Calculated properties

r2SCAN gives ThNa2As2 (P-3m1) a formation energy of -1.06 eV atom⁻¹.
r2SCAN gives InKCl3 (R3) (+0.5% biaxial strain in the (0001) plane) a low-frequency dielectric constant of 9.8.
rVV10 predicts that WSn2S2Se4 (P3m1) has a c33 of 39.44 GPa, a c44 of 9.91 GPa and a Poisson's ratio ν_H in the Hill approximation of 0.274.
LDA gives InKO2 (P63/mmc) a Voigt–Reuss–Hill shear modulus of 54.86 GPa, a Young's modulus E in the Hill approximation of 140.7 GPa, a c11 of 204.3 GPa, a c12 of 82.38 GPa and a c13 of 54.90 GPa.
LDA gives ordered W0.5Mo0.5Rh (Pmm2) (remark: doubtful: it includes the strain energy of another functional's geometry) a formation energy of -0.20 eV atom⁻¹.
SG4 predicts that CdKSbBrCl5 (P1) has an orientationally averaged electronic relative permittivity ε_r,∞ of 3.342 and a directionally averaged long-wavelength refractive index of 1.828.
PBEsol gives Ti2CuCo (Imm2) (remark: without LO-TO splitting) an ω_max(Γ) of 295 cm-1.
r2SCAN gives VWMo2Si8 (P4/mmm) a room-temperature resistivity of 25.4 micro-ohm cm.
PET-OMAD-S (machine-learned potential) gives ZnK2GeCl6 (R3) (+3% biaxial strain in the (10-10) plane, other dimensions held) a frequency of the lowest Γ-point optical mode (negative values denote imaginary frequencies) of 28.44 cm-1.
HSE06+D3(BJ) predicts that PSCl (P3m1) has an effective mass of electrons of 0.70 m_0.
r2SCAN predicts that Ca4PAsO (I4mm) (remark: doubtful: two programs disagree under PBEsol) has a hole effective mass m_h* harmonically averaged over directions of 0.422 m_0.
SOGGA gives orthorhombic nickel monosilicide (Pnma) a calculated band-gap energy of 0.00 eV. In the lab, it shows a band gap of 0 eV (a metal, no gap).
GFN1-xTB (tight binding) predicts that ordered W0.5Mo0.5Se2 (Cm) (at 6 GPa) has a calculated band-gap energy of 0.65 eV. Experimentally, W0.5Mo0.5Se2 (monolayer, P63/mmc) has an optical gap of 1.57 eV (monolayer, 300 K, photoluminescence).
PBE0 gives chalcopyrite cadmium germanium diphosphide (+0.5% biaxial strain in the (001) plane) a frequency of the lowest Γ-point optical mode (negative values denote imaginary frequencies) of 67.76 cm-1.
PET-OMAD-S (machine-learned potential) gives copper zinc tin selenide (I-42m) a formation energy of -0.36 eV atom⁻¹. In experiments on Cu2ZnSnSe4 (I-4), the formation enthalpy is -392 kJ/mol (calorimetry of direct synthesis from the elements).
MACE-MPA-0 (machine-learned potential) gives KCsTe (P42/mmc) a frequency of the lowest Γ-point optical mode (negative values denote imaginary frequencies) of 22.79 cm-1.
PET-MAD-S 1.6 (machine-learned potential) predicts that L12-ordered CuAu3 (+2% biaxial strain in the (110) plane) has an atomic volume of 16.6 Å³ per atom. Measurements on unstrained CuAu3 (Pm-3m) find a volume of 15.76 Å³/atom (diffraction).
PBEsol predicts that Al2Ga2NP3 (C2) (remark: doubtful) has an orientationally averaged electronic relative permittivity ε_r,∞ of 9.370 and a directionally averaged long-wavelength refractive index of 3.061.
r2SCAN gives ScZrTi2P2 (I4mm) a lattice parameter along the a axis of 3.707 Å, a unit cell dimension c of 14.42 Å, a volumetric mass density of 4.924 g/cm^3 and an average nearest-neighbor distance of 2.656 Å.
PBEsol gives ordered BaSe2.5S0.5 (C2) an effective mass of electrons of 0.54 m_0.
r2SCAN+D4 gives CdS (P42/mnm) (-3.6% uniaxial strain along [110], other dimensions held) (remark: without LO-TO splitting) an ω_max(Γ) of 331 cm-1. When CdS (F-43m) is measured, the highest zone-centre phonon is 246 cm⁻¹ (film, 4.1 nm, 100 K, in situ resonant Raman).
PBEsol predicts that HfCuN2 (P3m1) has a frequency of the lowest Γ-point optical mode (negative values denote imaginary frequencies) of 86.80 cm-1.
MACE-MPA-0+D3(BJ) (machine-learned potential) predicts that AuAg3Cs6I2 (I4mm) has an atomic volume of 42.9 Å³ per atom.
PBEsol gives HfAg2Rb2S4 (C222) a frequency of the lowest Γ-point optical mode (negative values denote imaginary frequencies) of 28.53 cm-1, an orientationally averaged electronic relative permittivity ε_r,∞ of 4.756 and a directionally averaged long-wavelength refractive index of 2.181.
HSE06 gives SnCdPb4Te6 (P-3m1) a calculated band-gap energy of 0.81 eV.
PBEsol predicts that NiCu2Mo (P4/mmm) (on the lattice of MoRu2Ni) (remark: without LO-TO splitting) has an ω_max(Γ) of 223 cm-1.
rSCAN gives AgIr7 (P4/mmm) (-0.5% biaxial strain in the (110) plane) a DOS within ~0.2 eV of E_F of 0.856 states/eV per atom.
PBEsol gives Ag3ScLa2 (P4/mmm) a c-axis resistivity–mean free path product of 17.64 10⁻¹⁶ Ω m².
PBEsol predicts that Ta3Nb5Pt2 (Amm2) (remark: without LO-TO splitting) has an ω_max(Γ) of 232 cm-1.
rev-vdW-DF2 gives 1T-platinum ditelluride an atomic volume of 26.3 Å³ per atom. Experiment gives PtTe2 (P-3m1) a volume of 24.43 Å³/atom (diffraction).
HSE06 predicts that Ti2W (C2/m) has an atomic volume of 16.6 Å³ per atom.
r2SCAN gives ordered InAs0.4P0.6 (R3m) a formation energy of -0.37 eV atom⁻¹.